Calculated properties

CeCuOSe [P4/nmm]
functional: PBEsol+SOC
total magnetic moment per atom: 0.2 μ_B/atom

NaRuF6 [R-3]
functional: HSE06
remark: doubtful: it relaxed to a cell whose proportions differ from the given one's by over 8%
total magnetic moment per atom: 0.4 μ_B/atom

Mg4Sc4CoNi [Cmmm]
functional: r²SCAN
total magnetic moment per atom: 0.2 μ_B/atom

NaLi2MoF6 [R-3]
functional: LC-ωPBE
total magnetic moment per atom: 0.3 μ_B/atom

PtNi3O6 [R3]
functional: AM05
total magnetic moment per atom: 0.0 μ_B/atom

Pt7Ni2 [P-31m]
functional: HSE12s
total magnetic moment per atom: 0.6 μ_B/atom

MnNi5 [Cmmm]
functional: HSEsol
total magnetic moment per atom: 1.3 μ_B/atom

AgNi5 [Cmmm]
functional: PBEsol
total magnetic moment per atom: 0.4 μ_B/atom

CeCuGe [P63/mmc], (0001) biaxial strain, ε = +0.8%
functional: PBEsol
total magnetic moment per atom: 0.3 μ_B/atom
experiment: unstrained CeCuGe (P63/mmc): saturation moment per atom 0.4 μB (powder, 4.2 K, magnetization to 35 T extrapolated to zero field)

BaMnFeP2 [I-4m2]
functional: HSE06
remark: doubtful: the cells may be in different spin or electronic states, so their differences needn't come from the stated change
total magnetic moment per atom: 1.4 μ_B/atom

Fe3Al2Ge [P-3m1]
functional: PBEsol
total magnetic moment per atom: 0.2 μ_B/atom

D022 VPd3, (001) biaxial strain, ε = -1%
functional: optB88-vdW
total magnetic moment per atom: 0.1 μ_B/atom